DFT results

When ZnBe<sub>4</sub>S<sub>5</sub> (I-4, #82) is calculated with r²SCAN, the density ρ is 2.83 g cm⁻³, the E<sub>hull</sub> (compound itself excluded from the hull) is 13 meV per atom and the cohesive energy per atom is 4.31 eV/atom.
We ran r²SCAN on BaSrLuTaO<sub>6</sub> (I-4, #82) and found that its V/N is 14.3 Å^3/atom.
When Rb<sub>5</sub>Fe<sub>2</sub>O<sub>3</sub>Br<sub>5</sub> (R-3m, #166) (element: Fe) is calculated with r2SCAN+U+V (U and V by linear response), the largest atomic magnetic moment from r²SCAN+U+V is 3.60 μ_B.
When AgScTe<sub>2</sub> (R-3m, #166) is calculated with HSEsol, the net magnetization is 0.00 μB/atom.
We ran HSE on Cu2MnO4 (Imma) and found that its E<sub>g</sub>^HSE06 is 0.31 eV.
We ran GGA-PBE on SrAl<sub>2</sub>Te<sub>4</sub> (P4/nbm, #125) and found that its V/N is 34.0 Å^3/atom.
When sulvanite-type Cu<sub>3</sub>NbTe<sub>4</sub> is calculated with r2SCAN+D4, the V/N is 25.9 Å^3/atom.
When BaAgAs (P6<sub>3</sub>/mmc, #194) is calculated with r²SCAN, the V/N is 27.8 Å^3/atom. In experiments on BaAgAs (P63/mmc), the volume is 27.32 Å³/atom (diffraction).
We ran r²SCAN on B2 LuMg (Pm-3m, #221) and found that its net magnetization is 0.00 μB/atom.
When EuZnSi (P6<sub>3</sub>/mmc, #194) is calculated with r²SCAN, the maximum on-site magnetic moment is 6.80 μ_B, the magnetic polarization J is 1.24 T, the Fermi-level spin polarization magnitude is 93 % and the ferromagnetic stabilization energy relative to the lowest competing magnetic order is 22 meV per magnetic atom.
When LiHgReO<sub>4</sub> (F-43m, #216) is calculated with r²SCAN, the formation energy from the elements is -1.67 eV/atom.
When Gd2CH2 (P-3m1) is calculated with r²SCAN, the V/N is 14.6 Å^3/atom.
We ran GGA-PBE on Fe<sub>2</sub>SiO<sub>4</sub>F<sub>2</sub> (C2, #5) and found that its density ρ is 2.49 g cm⁻³, its E<sub>hull</sub> (compound itself excluded from the hull) is 127 meV per atom and its cohesive energy per atom is 5.18 eV/atom.
When EuMgMo2N4 (P-3m1) is calculated with r²SCAN, the B<sub>0</sub> is 244 GPa.
When Cs<sub>2</sub>P<sub>4</sub>S<sub>11</sub> (C2, #5) is calculated with r2SCAN+rVV10, the V/N is 26.3 Å^3/atom.
When SnWO<sub>4</sub> (C2/c, #15) is calculated with r²SCAN, the formation energy from the elements is -1.95 eV/atom. In the lab, SnWO4 (phase not stated) shows a formation enthalpy of -1163 kJ/mol, or -2.009 eV/atom (298 K).
We ran HSE on epsilon-Fe<sub>2</sub>O<sub>3</sub> and found that its formation energy from the elements is -1.73 eV/atom. When Fe2O3 (Pna21) is measured, the formation enthalpy is -797.9 kJ/mol (acid solution calorimetry).
When B1 ZrC is calculated with GGA-PBE, the net magnetization is 0.00 μB/atom.
We ran r2SCAN+rVV10 on Cs<sub>2</sub>SnI<sub>4</sub> (Cmce, #64) and found that its V/N is 50.8 Å^3/atom.
We ran r²SCAN on RhIn (P6/mmm) and found that its net magnetization is 0.00 μB/atom.
We ran r²SCAN on Sc<sub>2</sub>NiAl<sub>4</sub>Si<sub>2</sub> (I4/mmm, #139) and found that its density ρ is 3.51 g cm⁻³, its cohesive energy per atom is 4.64 eV/atom and its density of states at the Fermi level is 0.32 per eV per atom.
We ran DD-r2SCANH with spin-orbit coupling on CsTlWO<sub>4</sub> (Pnma, #62) and found that its theoretical bandgap energy is 6.29 eV.
We ran r2SCAN+rVV10 on KMo2Br7 (Cmcm) and found that its density ρ is 4.40 g cm⁻³, its E<sub>hull</sub> (compound itself excluded from the hull) is 27 meV per atom and its cohesive energy per atom is 3.32 eV/atom.
We ran r2SCAN+rVV10 on Li<sub>4</sub>Cu<sub>2</sub>S<sub>3</sub> (Fmmm, #69) and found that its net magnetization is 0.00 μB/atom.